Simulation summary

Calculations on Ag2HfCl6 [No. 162] with rev-vdW-DF2 yield a net magnetic moment of 0.0 μB/atom.

Calculations on YScAg2 [No. 225] with DFT (PBE) yield a formation energy of -0.3 eV/atom.

With r2SCAN meta-GGA, we obtain for Ca2BeGe2O7 [No. 113] a volume of 12 Å³/atom.

With r2SCAN+rVV10, we obtain for a (110) slab of PaIn3 [No. 221] a surface energy of 1.4 J/m2.

With VASP (PBE, initial state), we obtain for the Si–NH–Si dimer with H2N on the left and OCH3 on the right at +1.5% applied strain a N 1s shift of -0.53 eV and a Si 2p shift of the right atom of 0.76 eV.

With r2SCAN meta-GGA, we obtain for an interstitial H atom in Ca3Y2Pd5 [No. 123] a binding energy of one added H atom of 0.54 eV, a volume that one added H atom takes up of 2.7 Å³ and a change of the cell's net moment with one H atom added of 0.00 μB.

Calculations on the (111) surface of Heusler CuAuZn2 [Fm-3m] with DFT (PBE) yield a surface energy of 1.0 J/m2.

Calculations on the (001) surface of Zr2VAs2 [I4/mmm] with r2SCAN+rVV10 yield a work function of 4.4 eV.

Calculations on the (112) surface of LuCuAs2 [P4/nmm] with learned potential, on a structure that it relaxed and DFT didn't yield an adsorption energy of H by a learned potential, on a structure that it relaxed and DFT didn't of -0.24 eV, an adsorption energy of CH3 by a learned potential, on a structure that it relaxed and DFT didn't of 0.61 eV and an adsorption energy of H less that of CH3 by a learned potential, on a structure that it relaxed and DFT didn't of -0.84 eV.

With our DFT code (PBEsol), we obtain for Si: silicon with 1 B and 2 Sb added, and 2 Si removed, structure b77e7e an energy from the start of -0.09 eV.

Calculations on SrSnAs2 [R-3m] with r2SCAN+rVV10 yield a theoretical band gap of 0.0 eV.

With RPBE, we obtain for Os3Pd/Os(0001) at −1.5% strain, 25 °C, 1 Pa (remark: counted from water less hydrogen) an energy of adsorbed O of -0.25 eV.

With r2SCAN+rVV10, we obtain for the (001) surface of Cs2YbI2Br2 [I4/mmm] an ionization energy of 2.1 eV.

Calculations on a (110) slab of AcGaGe [No. 74] with r2SCAN meta-GGA yield a work function of 3.4 eV.

With r2SCAN+rVV10, we obtain for RhBr3 [No. 12] a theoretical band gap of 1.4 eV.

Calculations on OV⁰ in 3C-SiC at (+1.5, +1.5, −1)% strain with our DFT code (r2SCAN) yield a zero-phonon line of 1.294 eV, a radiative lifetime of 28.1 ns and a Stark dipole along z of -1.56 D.

Calculations on a (201) slab of CeThO4 [No. 123] with r2SCAN+rVV10 yield a surface energy of 1.3 J/m2.

Calculations on C14 LuMg2 [P63/mmc] with r2SCAN meta-GGA yield a volume of 25 Å³/atom.

With r2SCAN+rVV10, we obtain for CsSiN2H [No. 29] a theoretical band gap of 3.0 eV.

With r2SCAN+rVV10, we obtain for BaPtZn [No. 129] a net magnetic moment of 0.0 μB/atom.

Calculations on LiGaGeO4 [P4122] with r2SCAN+rVV10 yield a formation energy of -2.1 eV/atom.

Calculations on As/F/Sb-terminated Ge(111) surface (1/3 coverage each) at a strain of +3% with VASP (PBE) (remark: counted from the hydrogen-terminated face) yield an added surface stress of 0.470 N/m.

Experiment gives NbO(PO4) (P4/n) a volume of 11.97 Å³/atom (298 K, diffraction). With DFT (PBEsol), we obtain for high-temperature tetragonal NbO(PO4) a volume of 12 Å³/atom.

Calculations on the structure with chemical formula SiF2BrI with r2SCAN-D4 yield a lattice energy of 46.5 kJ/mol, a molar volume of 80.9 cm³/mol and a density of 3.37 g/cm³.

Calculations on AcNiGe3 [No. 107] with DFT-LDA yield a density of 8.94 g/cm³ and a states at Fermi level of 0.23 per eV per atom.

With QSGW, we obtain for Rb2NiF6 [No. 225] a least direct gap by QSGW of 8.13 eV.

Calculations on KLiWO4 [No. 173] with r2SCAN meta-GGA yield a density of 3.99 g/cm³, an energy above competing phases of 15 meV/atom and a cohesive energy of 5.48 eV/atom.

With r2SCAN+rVV10, we obtain for Ag2ZrBr6 [No. 148] a volume of 28 Å³/atom.

Calculations on KLaCdTe3 [No. 160] with r2SCAN+rVV10 yield a formation energy of -1.3 eV/atom.

With DFT (PBEsol), we obtain for K4Tl16U5O25 [No. 8] a net magnetic moment of 0.0 μB/atom.

Calculations on NiRhP [No. 129] with r2SCAN+rVV10 yield a formation energy of -0.7 eV/atom.

Calculations on ZnSe:N ([N] = 10^15.87 cm⁻³, growth temperature 1000 °C, anion share 1) with VASP (PBEsol with hybrid band edges) yield a log10 of the holes per cm³ of 15.39, a log10 of the solubility per cm³ of 13.37 and a supersaturation of 0.517 eV.